Simulation summary

According to HSE, AlGa₃Te₆ (space group #1) (remark: without LO-TO splitting) has a top optical phonon of 347 cm⁻¹.
According to HSE, AgGa₂NaTe₄ (space group #82) (-1.5% biaxial strain in the (001) plane) (remark: without LO-TO splitting) has a top optical phonon of 207 cm⁻¹.
At the PET-OMat-S (machine-learned potential) level, Ga₂NbRh₃ (space group #123) (on the lattice of VRh3Ga2) (remark: without LO-TO splitting) shows a top optical phonon of 255 cm⁻¹.
According to PET-MAD-S 1.6 (machine-learned potential), Ag₅Zn (space group #187) (remark: without LO-TO splitting) has a top optical phonon of 179 cm⁻¹.
According to HSE12, Br₃Cd (space group #5) (remark: without LO-TO splitting) has a top optical phonon of 195 cm⁻¹.
At the r²SCAN level, MgSe₂ (space group #58) (remark: without LO-TO splitting) shows a top optical phonon of 279 cm⁻¹.
At the HSE level, In2AlP2As (space group Cm) (remark: without LO-TO splitting) shows a top optical phonon of 409 cm⁻¹.
At the GGA-PBEsol level, Cd₆S₃SeTe₂ (space group #5) (+1.2% shear strain between [100] and [010]) (remark: without LO-TO splitting) shows a top optical phonon of 266 cm⁻¹.
At the HISS level, BNaO₄V (space group #82) (remark: without LO-TO splitting) shows a top optical phonon of 1020 cm⁻¹.
According to vdW-DF-cx, BN (space group P-6m2) (+1% uniaxial strain along [0001]) (remark: without LO-TO splitting) has a top optical phonon of 1386 cm⁻¹. Experimentally, unstrained BN (hexagonal, AA' stacking, P63/mmc) has a highest zone-centre phonon of 1366 cm⁻¹ (Raman spectroscopy).
According to GGA-PBEsol, Cd₄S₃Se (space group #38) (remark: without LO-TO splitting) has a top optical phonon of 287 cm⁻¹.
At the HSE level, wurtzite CdS (space group P63mc) (remark: without LO-TO splitting) shows a top optical phonon of 296 cm⁻¹. Measurements on CdS (F-43m) find a highest zone-centre phonon of 246 cm⁻¹ (film, 4.1 nm, 100 K, in situ resonant Raman).
According to PET-OMat-S (machine-learned potential), MnGe (space group P213) (remark: without LO-TO splitting) has a top optical phonon of 290 cm⁻¹.
According to PET-OMat-S (machine-learned potential), Cd₅S₄Se (space group #160) (at 8 GPa) (remark: without LO-TO splitting) has a top optical phonon of 330 cm⁻¹.
At the GGA-PBEsol level, Ba2BiTaO6 (space group C2/m) (+2% uniaxial strain along [001], other dimensions held) (remark: without LO-TO splitting) shows a top optical phonon of 740 cm⁻¹.
At the GGA-PBEsol level, Zr2ZnGa (space group P4/mmm) (remark: without LO-TO splitting) shows a top optical phonon of 215 cm⁻¹.
At the HSE level, AgAs₂Ba₂Cu (space group #187) (remark: without LO-TO splitting) shows a top optical phonon of 182 cm⁻¹.
At the HSE level, Al₄Ga₂N₅P (space group #156) (remark: without LO-TO splitting) shows a top optical phonon of 820 cm⁻¹.
At the GGA-PBEsol level, TiCu5 (space group Cmmm) (remark: without LO-TO splitting) shows a top optical phonon of 264 cm⁻¹.
At the GGA-PBEsol level, As₂Ga₃InSb₂ (space group #160) (remark: without LO-TO splitting) shows a top optical phonon of 250 cm⁻¹.
At the DFT-LDA level, SnSeS4 (space group P2/m) (at 8 GPa) (remark: without LO-TO splitting) shows a top optical phonon of 359 cm⁻¹.
According to PET-OMat-S (machine-learned potential), MoN₂Zn (space group #186) (remark: without LO-TO splitting) has a top optical phonon of 806 cm⁻¹.
At the GGA-PBEsol level, Br₃ClF₄Rb₂Sc₂ (space group #107) (-4.5% biaxial strain in the (001) plane) (remark: without LO-TO splitting) shows a top optical phonon of 706 cm⁻¹.
At the PET-OMAD-S (machine-learned potential) level, Al₄AsBiSb₂ (space group #160) (remark: without LO-TO splitting) shows a top optical phonon of 341 cm⁻¹.
According to HSE, LaNi₂ScSn₂ (space group #164) (remark: without LO-TO splitting) has a top optical phonon of 233 cm⁻¹.
According to HSE, Ag₂NiO₄Pt (space group #10) (remark: without LO-TO splitting) has a top optical phonon of 733 cm⁻¹.
According to GGA-PBEsol, Pd₈Te (space group #139) (+2% uniaxial strain along [001]) (remark: without LO-TO splitting) has a top optical phonon of 194 cm⁻¹.
At the r²SCAN level, Cd₂Hg₂Se₅Zn (space group #44) (remark: without LO-TO splitting) shows a top optical phonon of 205 cm⁻¹.
According to GGA-PBEsol, ThCr2Si2-type Co₂Si₂Sr (+1% biaxial strain in the (001) plane, other dimensions held) (remark: without LO-TO splitting) has a top optical phonon of 387 cm⁻¹.
At the GGA-PBEsol level, AgCdO₄Sb (space group #82) (on the lattice of AgZnSbO4) (remark: without LO-TO splitting) shows a top optical phonon of 707 cm⁻¹.
At the MACE-MPA-0 (machine-learned potential) level, AlGa₃P₃Sb (space group #6) (remark: without LO-TO splitting) shows a top optical phonon of 379 cm⁻¹.
According to HSE, Ni₅Pd (space group #155) (remark: without LO-TO splitting) has a top optical phonon of 256 cm⁻¹.